First-principles data

BCNi4 (P4/mmm, no. 123) by DFT-PBEsol -> calculated band gap 0.00 eV
MgPbSSe (C2/m, no. 12) by DFT-HSE06 -> calculated band gap 2.28 eV
Be2HgMgSe4 (I-4, no. 82) by DFT-HSE06 -> calculated band gap 2.60 eV
BeGa2N4Si (I-42m, no. 121), using the BeAl2SiN4 cell parameters by MS2 -> calculated band gap 3.65 eV
LiPdZr4 (P4/mmm, no. 123) by PBEsol+DMFT -> calculated band gap 0.00 eV
Ca2Pb (Fm-3m, no. 225) by DFT-HSE06 -> calculated band gap 1.02 eV; vs observed: Ca2Pb (PbCl2 type, Pnma): band gap 0.46 eV
CrNiSe2 (P-31m) by DFT-PBEsol (remark: not the ground state) -> calculated band gap 0.00 eV
Be2Zn3SSe4 (R3m), at 4 GPa by DFT-r2SCAN -> calculated band gap 2.69 eV
Mo4S3Se3Te2 (P3m1) by WC -> calculated band gap 0.00 eV
NNbTi (P31m, no. 157), using the NbVN cell parameters by vdW-DF-cx -> calculated band gap 0.00 eV
HP1-S2Si by HSE06+D3 -> calculated band gap 4.32 eV
Sc2Ni2Zn (Immm) by r2SCAN+rVV10 -> calculated band gap 0.00 eV
AgCu6In (P-6m2, no. 187) by DFT-HSE06 -> calculated band gap 0.00 eV
LiSbTe2 (P4mm, no. 99) by DFT-PBEsol (remark: doubtful: the gap is so narrow that the bands may be crossed or inverted) -> calculated band gap 0.07 eV
SSeTe2Ti2 (P3m1, no. 156) by N12-SX -> calculated band gap 0.00 eV
ZrPd2Sn (P63/mmc) by optB86b-vdW -> calculated band gap 0.00 eV
At3CaNa (P6_3/mmc, no. 194), pressure: 3 GPa by RS-DDH -> calculated band gap 2.84 eV
C2CuN2Se2 (P-1, no. 2), using the CuC2N2S2 cell parameters by HISS -> calculated band gap 1.65 eV
As2Mg2NaRb (P4mm, no. 99) by DFT-HSE06 -> calculated band gap 1.49 eV
Al2BaSe4 (Cccm, no. 66), using the BaAl2S4 cell parameters by DFT-HSE06 -> calculated band gap 3.83 eV
CdMg2O3 (P-6m2, no. 187), using the Mg2ZnO3 cell parameters by M11 -> calculated band gap 8.50 eV
Cd2HgSe3 (Cc), +1.5% biaxial strain in the (001) plane, other dimensions held by HSEsol -> calculated band gap 0.77 eV
Cd2RhScZn2 (Imm2, no. 44) by mBEEF -> calculated band gap 0.20 eV
Ba2HfS2Se2 (I4/mmm, no. 139), -1.2% isotropic strain within the (001) plane by DFT-HSE06 -> calculated band gap 1.39 eV
LiIO3 (P63), +1.6% biaxial strain in the (0001) plane, other dimensions held by M06-2X -> calculated band gap 8.50 eV; vs observed: unstrained LiIO3 (P63): band gap 4.43 eV (experimental indirect gap at room temperature)
B11 TiAg (P4/nmm), +2.4% uniaxial strain along [110] by SCAN -> calculated band gap 0.00 eV
MoS3 (P4/ncc, no. 130) by TM -> calculated band gap 1.22 eV
TiAs2O6H2 (P-3) by HSE06+D3(BJ) -> calculated band gap 4.55 eV
Pd7V (I4/mmm, no. 139), uniaxially strained by +2% along [110] by DFT-HSE06 -> calculated band gap 0.00 eV
LuO (P6_3/mmc, no. 194), using the ScO cell parameters by optB86b-vdW -> calculated band gap 0.00 eV
Al3As2GaP2 (R3m, no. 160) by N12 -> calculated band gap 1.46 eV
B6In2N5P3 (P3m1, no. 156) by DFT-HSE06 -> calculated band gap 0.00 eV